Task: estimate the r2SCAN result for AgO<sub>5</sub>RuTa (#14).
Answer: theoretical density 8.28 g/cm³, formation energy ΔE<sub>cp</sub> relative to the most competing phases 65 meV/atom and E<sub>coh</sub> per atom 5.69 eV atom⁻¹

Q: What does r2SCAN give for B2 CoTi (211)?
A: The vacuum work function is 3.67 eV.

Measurements on Cl2Sn (Pnma) find a formation enthalpy of -325.1 kJ/mol (298 K, tabulated standard enthalpy of formation).
Q: What does r2SCAN give for Cl<sub>2</sub>Sn (#225)?
A: The ΔH<sub>f</sub> is -1.07 eV atom⁻¹.

Q: What does HSE06 give for CuFeO<sub>5</sub>V (#15)?
A: The average altermagnetic splitting ⟨ΔE⟩ from HSE06 is 0.074 eV.

Q: What does r2SCAN give for Ba2Sr2BeO5 (P21/m)?
A: The V/N is 17.9 Å3/atom.

Task: estimate the r2SCAN result for N<sub>3</sub>Ti<sub>2</sub>Zr (#71).
Answer: computed band gap E<sub>g</sub> 0.00 eV

Q: What does r2SCAN+rVV10 give for orthorhombic GeS (Pnma)?
A: The shear modulus of elasticity is 24 GPa and the tensile modulus is 56 GPa.

Task: estimate the r2SCAN+rVV10 result for V3PdSb3 (P3).
Answer: largest atom-resolved magnetic moment 2.18 μ_B, magnetic polarization J 0.00 T and absolute value of the spin polarization at E<sub>F</sub> 0.00 %